Calculated properties

Ga$_8$TeSe$_4$S$_3$ (No. 156) (biaxially strained by -2.4% in the (0001) plane, cell otherwise fixed) was studied in HSE06+D3, where its computed band gap equals 0.78 eV. Within HISS, 3R-TaSe2 (R3m) (at 4 GPa) is found to have a computed band gap of 0.00 eV. Experiment gives TaSe2 (R3m) at ambient pressure a band gap of 0 eV (a metal, no gap). Pd$_2$Ni$_3$GeSi$_3$ (No. 38) ([010], [100] shear strain component = +2.4%) was studied in DFT (PBEsol), where its computed band gap equals 0.00 eV. Al$_3$BP$_4$ (No. 160) was studied in hybrid DFT (HSE06), where its computed band gap equals 1.90 eV. Within rev-vdW-DF2, In$_2$Ga$_4$TeS$_3$Se$_2$ (No. 8) is found to have a computed band gap of 0.90 eV. Within hybrid DFT (HSE06), KFeF$_6$ (No. 148) (in the KOsF$_6$ lattice) is found to have a computed band gap of 3.29 eV. TiB3 (R-3m) was studied in PBEsol+DMFT, where its computed band gap equals 0.00 eV. CrCo2 (Pnma) (on the lattice of CrRh2) was studied in DFT (PBEsol) (remark: doubtful), where its computed band gap equals 0.00 eV. Within HISS+SOC, Ba$_2$IrO$_4$ (No. 139) (biaxially strained by +2% in the (001) plane) is found to have a computed band gap of 0.00 eV. When Ba2IrO4 (I4/mmm) is measured, the band gap is 0.11 eV (film, 295 K, optical absorption edge). Within TASK, InBiSe2 (R3m) (+1% uniaxial strain along [1-100]) is found to have a computed band gap of 0.76 eV. Ti$_2$PtNiGe$_2$ (No. 160) was studied in DFT (LDA), where its computed band gap equals 0.81 eV. Within hybrid DFT (HSE06), Y$_8$Fe (No. 189) is found to have a computed band gap of 0.00 eV. Within DFT (r2SCAN), LaZrAgN (No. 63) (biaxially strained by -2% in the (100) plane) is found to have a computed band gap of 0.00 eV. Hg3SnPb2As3Sb3 (Cm) was studied in r2SCAN+SOC, where its computed band gap equals 0.00 eV. Within PBEsol+DMFT, BaVS$_3$ (No. 221) (under 4 GPa pressure) is found to have a computed band gap of 0.00 eV. Pb$_7$S$_2$SeTe$_4$ (No. 160) was studied in hybrid DFT (HSE06), where its computed band gap equals 0.93 eV. Within DFT (r2SCAN), SrAg2GeS2Se2 (P1) (P1 order with 56% unlike pairs) is found to have a computed band gap of 0.60 eV. Within TPSSh, LiIn$_3$As$_2$S$_2$ (No. 115) is found to have a computed band gap of 1.13 eV. Within BEEF-vdW, Pd$_8$SeS (No. 81) (under uniaxial strain of -1.6% in the [100] direction) is found to have a computed band gap of 0.00 eV. Within r2SCAN+rVV10, Mo$_2$SnS$_3$Se$_3$ (No. 156) is found to have a computed band gap of 0.00 eV. W$_2$TiMoSe$_8$ (No. 25) was studied in r2SCAN+rVV10, where its computed band gap equals 0.00 eV. Fe2VCSn (P4/mmm) was studied in LAK (remark: not the ground state), where its computed band gap equals 0.00 eV. rutile-type ZrO$_2$ (No. 136) was studied in PBE0, where its computed band gap equals 6.03 eV. In the lab, ZrO2 (phase not stated) shows a band gap of 5.7 eV (approximate). Within TPSSh, CaBi2TiO6 (R3) (at 16 GPa) is found to have a computed band gap of 3.56 eV. La$_4$Sc$_4$Ge$_4$CN (No. 65) (under uniaxial strain of +0.8% in the [100] direction) was studied in DFT (r2SCAN), where its computed band gap equals 0.00 eV. Li$_3$Ge (No. 225) was studied in HSE03, where its computed band gap equals 0.00 eV. Within GW (G0W0 from r2SCAN), SrYAuS$_3$ (No. 63) is found to have a computed band gap of 2.62 eV. Within hybrid DFT (HSE06), Bi2FeAlO6 (P4/mmm) (remark: doubtful) is found to have a computed band gap of 1.34 eV. Li$_2$O$_8$IBr (No. 119) was studied in hybrid DFT (HSE06), where its computed band gap equals 4.59 eV. Within r2SCAN-L, Pd$_4$Ag$_2$Au (No. 71) is found to have a computed band gap of 0.00 eV. Sb$_4$S$_2$TeSeCl$_4$ (No. 8) was studied in HSE06+D3, where its computed band gap equals 1.81 eV. W$_2$Mo$_2$NbCrC$_6$ (No. 8) (biaxially strained by -2.4% in the (001) plane) was studied in hybrid DFT (HSE06), where its computed band gap equals 0.00 eV.